Simulation summary

Compound	Symmetry	Case	Functional	Remark	Result	experiment
silica (SiO₂)	-	thin (110)-oriented layer, t ≈ 11 Å, outermost O atoms replaced with S	hybrid DFT (HSE06)	-	calculated Eg^dir 4.349 eV	-
BiGeSbTe₄	-	atomically thin sheet	LAK	-	calculated VBM–CBM gap 1.00 eV	-
AgCs₂F₆Ga	Fm3̄m	-	DFT-PBE	-	formation energy from the elements -2.43 eV per atom	-
Al₃As₄Ga₃Sb₂	Cm	-	WC	doubtful: it includes the strain energy of another functional's geometry	formation energy from the elements -0.28 eV per atom	-
CGe₂Pb(112̄0) slab	P6̄m2	9.8 Å thin film	DFT (LDA)	-	work function Φ 4.18 eV	-
SbScSnTe₄	F222	-	DFT-PBE	-	atomic volume 33.4 Å³/atom	-
AgInTe2	I-42d	-	DFT (LDA)	doubtful: the gap is so narrow that the bands may be crossed or inverted	calculated VBM–CBM gap 0.06 eV	band gap 0.97 eV (chalcopyrite, 300 K)
2H-WS2	P63/mmc	sheet, 1 layer	HSE06@PBE	-	calculated VBM–CBM gap 2.43 eV	WS2 (2H, P63/mmc): optical gap 1.99 eV (monolayer, film, photoluminescence)
Sn5C4Ge	R3m	-	DFT-PBEsol	-	D(E) averaged from about 0.2 eV below to about 0.2 eV above EF 0.227 states/eV per atom	-
AlBN₂(112̄0) slab	R3m	8.5 Å thin film	DFT-PBEsol	-	E_surf 1.35 J/m2	-
willemite-II silicon nitride	-	neutral Si_N center, 28-atom cell, Si-rich growth conditions	RPBE	doubtful: it includes the strain energy of another functional's geometry	ΔEf 6.31 eV	-
K₄P₂Zn(112̄0) slab	R3̄m	14.1 Å thin film	HSE06@PBE	-	calculated Eg^dir 1.055 eV	-
calcium disilicide (CaSi₂)	P4₃32	neutral V_Ca center, 24-atom cell, Si-rich growth conditions	SevenNet-0 (machine-learned potential)	-	ΔEf 0.63 eV	-
AsB₆N₃P₂	Cm	-	optB88-vdW	doubtful: it includes the strain energy of another functional's geometry	formation energy referenced to the Cm phases of B₂NP and B₂NAs -6.112 meV/atom	-
As₄Ga₃In₃Sb₂	P3m1	Ge_Sb center (next to 4 Ga), 1 of 6 replaced	PBEsol+D3	doubtful	total magnetization of the cell 0.110 μB; largest on-site spin moment 0.011 μB	-
rocksalt scandium bismuthide(001) slab	-	8.9 Å thin film	MS2	-	work function Φ 4.03 eV	-
SnPbF4	P4/mmm	-	MS2	doubtful: the cell and its end members may not have kept one structure	formation energy referenced to the Fm3̄m phases of PbF₂ and SnF₂ -0.043 meV/atom	-
In2SeS	R3m	sheet, 1 layer	DFT (LDA)	doubtful	hole conductivity effective mass (directional harmonic mean) 3.672 mₑ	-
S-Al₂CuMg(001) slab	-	14.2 Å thin film	DFT-PBEsol	-	work function Φ 4.28 eV	-
MgS₂SeZn₂(112̄0) slab	P3m1	7.8 Å thin film	PBEsol+D3(BJ)	-	E_vac − E_VBM 6.10 eV	-
Be₄S₃Se	P4̄3m	-	DFT (LDA)	-	atomic volume 14.5 Å³/atom	-
Mo3CrN4	P-6m2	C substituting for N (next to 6 Mo), 1 in 16	DFT (r2SCAN)	doubtful	D(E) averaged from about 0.4 eV below to about 0.4 eV above EF 0.504 states/eV per atom	-
AlN₅Sc₃Y	Cm	neutral V_Sc center (site 3 of 3), 50-atom simulation cell	DFT (r2SCAN)	doubtful: the moment doesn't fit the electron count, so bands are partly filled on this k-mesh	total magnetization of the cell 1.599 μB; largest on-site spin moment 0.450 μB	-
SrCa2PbO	P4/mmm	-	DFT-PBEsol	-	B0 53 GPa	-
arsenic tritelluride (As₂Te₃)	C2/m	atomically thin sheet, 4-layer slab	PBE+D3(BJ)	-	mean distance to the closest neighbouring atom 2.745 Å; z_max − z_min of the atomic positions 27.20 Å; average interlayer spacing 7.002 Å	-
I₆Na₂Re	-	atomically thin sheet	DFT (r2SCAN)	-	largest on-site spin moment 2.516 μB	-
ScAlO3 perovskite	Pnma	As substituting for O (site 1 of 2), 8.33% As	WC	doubtful	total magnetization of the cell 0.500 μB; largest on-site spin moment 0.156 μB	-
SrCuSb	P63/mmc	Ge substituting for Sb, 1 in 8	DFT (r2SCAN)	-	unit-cell edge length a 4.468 Å; lattice parameter c 8.972 Å; mean distance between the dopant and its 3 nearest neighbours 2.438 Å; relative change in volume per atom -1.145 %	-
GaSbSe₂Te	R3m	atomically thin sheet, 1L	DFT-PBE	doubtful	E_vac − E_VBM 4.38 eV	-
Cd₂CsKN₄Y₂	I4̄2m	-	MACE-MPA-0 (machine-learned potential)	-	isotropic shear modulus μ (Hill approximation) 14.10 GPa; isotropic Young's modulus in the Voigt–Reuss–Hill (VRH) scheme 37.59 GPa; maximum zone-centre vibrational frequency of the computational cell 483.4 cm⁻¹; formation energy referenced to the P4̄m2 phases of CsYCdN₂ and KYCdN₂ 7.194 meV/atom; VRH Poisson's ratio 0.333	-
Zr2Pt2GeSi	R3m	(11-20) surface, 8.7 Å film	DFT-PBE	-	E_surf 1.90 J/m2	-
TaMoCN	P-6m2	-	PET-OMAD-S (machine-learned potential)	-	formation energy from the elements -0.47 eV per atom	-